Computed values

* Mg4Pd2GaAl [P-6m2], Au substituting for Pd (next to 3 Al and 8 Mg), 1 in 8: vdW-DF3-opt2 (remark: doubtful) density of electronic states g(E) within roughly 0.4 eV on either side of the Fermi level 0.258 states/eV per atom
* orthorhombic Al1 B1 P2(100) surface [Pmn2_1, no. 31], 5.2 Å film: HSE E_surf 0.9 J m⁻²
* tetragonal Au2 Ga2 Y1(100) surface [I4/mmm, no. 139], 7.9 Å film: r²SCAN E_surf 1.2 J m⁻²
* rhombohedral Ge6 Sn1 [R-3m, no. 166]: DFT-LDA density of electronic states g(E) within roughly 0.4 eV on either side of the Fermi level 0.063 states/eV per atom
* rhombohedral C3 Ga2 Ta5 [R-3m, no. 166], Li_{Ga}, 1 in 8: GGA-PBEsol density of electronic states g(E) within roughly 0.4 eV on either side of the Fermi level 0.321 states/eV per atom
* Ti2Cl3I3 [Amm2]: r2SCAN+D3(BJ) density of electronic states g(E) within roughly 0.4 eV on either side of the Fermi level 0.440 states/eV per atom, highest spin moment of any atom 0.004 Bohr magnetons
* MoAl2Cu3 [C2]: r²SCAN (remark: doubtful: it includes the strain energy of another functional's geometry) ΔH_mix relative to MoAl5 (R32) and MoCu5 (R32) -23.28 meV atom⁻¹
* NbS [P-3m1]: r2SCAN+SOC density of electronic states g(E) within roughly 0.4 eV on either side of the Fermi level 0.605 states/eV per atom
* MgZrSi2O7 [C2], neutral Cu interstitial, 33-atom cell: GGA-PBEsol net spin magnetisation per cell 0.926 Bohr magnetons, highest spin moment of any atom 0.397 Bohr magnetons
* IrRh2In4, (10-11) film, about 8 Å thick (on the ordered crystal's own axes), with Al for the outermost In: PBEsol+DMFT highest long-lived on-site d-electron moment in the paramagnetic (PM) phase 0.101 Bohr magnetons, maximum instantaneous local moment of a d shell 1.127 Bohr magnetons, mass enhancement m*/m 1.084
* tetragonal Au1 Mg1 Zn2 [I4/mmm, no. 139]: GGA-PBEsol E_f -0.3 eV per atom
* Cd6SSe2Te3 [C222], Sb substituting for Se, 1 in 4: DD-r2SCANH calculated largest energy gap near the Fermi level 0.283 eV, calculated HOMO-LUMO gap 0.000 eV, highest spin moment of any atom 0.330 Bohr magnetons
* tetragonal Co1 Ge2 Ir1 La1 [I-4m2, no. 119]: HSE density of electronic states g(E) within roughly 0.2 eV on either side of the Fermi level 0.261 states/eV per atom
* monoclinic C1 Ge5 Si2 [Pm, no. 6], neutral F_{i}, 32-atom cell: r2SCAN+rVV10+SOC density of electronic states g(E) within roughly 0.4 eV on either side of the Fermi level 0.127 states/eV per atom
* rhombohedral Ag3 Bi3 S8 Zr1 [R-3m, no. 166]: HSE unit-cell edge length a 7.955 Å, lattice parameter c 19.14 Å, ρ_calc 6.165 g/cm³, ⟨dNN⟩ 2.696 Å, mean separation ⟨d⟩ between silver and its 6 closest neighbors 2.793 Å
* monoclinic As2 Fe1 Li1 O7 [C2, no. 5], Bi_{As}, 1 in 6: mBEEF (remark: doubtful: it includes the strain energy of another functional's geometry) energy of substitution 3.5 eV
* tetragonal ordered Ta0.5Nb0.5C(101) surface [I4_1/amd, no. 141], 8.0 Å film: r²SCAN density of electronic states g(E) within roughly 0.2 eV on either side of the Fermi level 0.350 states/eV per atom
* monoclinic Al3 As6 Ga5 P2 [Pm, no. 6], neutral V_{P} (next to 2 Al and 2 Ga), 32-atom cell: DFT-LDA calculated HOMO-LUMO gap 0.000 eV
* rhombohedral Cu5 Rh1 [R32, no. 155], neutral V_{Cu} (next to 9 Cu and 3 Rh), 24-atom cell: HSE density of electronic states g(E) within roughly 0.4 eV on either side of the Fermi level 0.309 states/eV per atom
* cubic Os1 Si1 [Pm-3m, no. 221], Ru_{Os}, 1 in 16: GGA-PBEsol energy of substitution -0.6 eV
* orthorhombic Co1 Cu7 Pd1 [Imm2, no. 44]: GGA-PBEsol density of electronic states g(E) within roughly 0.4 eV on either side of the Fermi level 0.707 states/eV per atom, electron spin polarization in an energy window around EF -52.42 %, highest spin moment of any atom 1.342 Bohr magnetons, ΔH_mix relative to CoPd8 (I4/mmm) and CoCu8 (I4/mmm) -21.71 meV atom⁻¹
* Au4 Ga2 In1, (10-11)-cut slab, about 11 Å thick (on the ordered crystal's own axes), with Sn for the outermost Ga: N12 density of electronic states g(E) within roughly 0.2 eV on either side of the Fermi level 0.377 states/eV per atom
* cubic Cl6 Rb2 Re1(111) surface [Fm-3m, no. 225], 5.7 Å film: HSEsol (remark: not the ground state) valence band maximum below the vacuum level 6.5 eV
* Pb7S3SeTe3 [Cm], Li substituting for Pb (site 4 of 7), 1 in 21: r²SCAN unit-cell edge length a 7.546 Å, unit cell dimension b 4.405 Å, lattice parameter c 25.53 Å, ⟨dNN⟩ (dopant site, 6-fold coordination) 3.080 Å, relative change in volume per atom -0.679 %
* SrLa2Cu6 [P6/mmm]: PET-OMAD-S (machine-learned potential) (remark: doubtful: it relaxed to a cell whose proportions differ from the given one's by over 8%) E_f 0.0 eV per atom
* Co1 In2 Ni1 Sb2, (11-20)-cut slab, about 9 Å thick ({110} on the underlying cubic axes), with Cu for the outermost Co: GGA-PBEsol ⟨dNN⟩ 2.607 Å, vertical height h between the lowest and highest atoms 6.926 Å, minimum distance d_min from a substitution site to any atom in the rest of the slab 2.633 Å
* tetragonal F7 K2 Mn2 Rb1 [I4/mmm, no. 139], Al_{Mn}, 1 in 4: r²SCAN (remark: not the ground state) energy of substitution -0.2 eV
* Br1 H1 Hf1 S1, Ta_{Hf} in a sheet, 1 in 9: PET-OMat-S (machine-learned potential) energy of substitution 2.1 eV
* K2NiO2, (110) film, about 11 Å thick, with Mn for the outermost Ni: HSE valence band maximum below the vacuum level 4.0 eV
* orthorhombic Ca1 Ge1 Mg1(100) surface [Pnma, no. 62], 7.4 Å film: HSE03+SOC electron affinity 2.0 eV
* rutile GeO2 [P42/mnm]: HISS calculated largest energy gap near the Fermi level 5.408 eV, calculated HOMO-LUMO gap 5.408 eV [experiment: band gap = 4.68 eV (rutile, 10 K, optical absorption)]
* hexagonal Ni1 Sn5 Y3(10-10) surface [P-62m, no. 189], 19.9 Å film: SG4 density of electronic states g(E) within roughly 0.2 eV on either side of the Fermi level 0.555 states/eV per atom